{"compound": "LaAs", "space_group": "P63/mmc", "system": "wurtzite input cell", "method": "PBE+D3", "formation energy [eV/atom]": -1.32, "measured": "LaAs (NaCl structure, Fm-3m): formation enthalpy = -73 kcal/mol"}
{"compound": "delta-MoN", "space_group": "P63mc", "system": "+0.75% biaxial strain in the (0001) plane", "method": "DFT-PBEsol", "computed band gap [eV]": 0.00, "measured": "unstrained MoN (hexagonal, ordered, P63mc): band gap = 0 eV (a metal, no gap)"}
{"compound": "Y2MnNiPb2", "space_group": "P-4m2", "method": "DFT-r2SCAN", "magnetic moment [μB/atom]": 0.80}
{"compound": "WSSe", "space_group": "P-6m2", "method": "HSE06@PBE", "computed band gap [eV]": 1.32, "measured": "WSSe (P3m1): optical gap = 1.9 eV (film, 1 layer, 0 K, photoluminescence)"}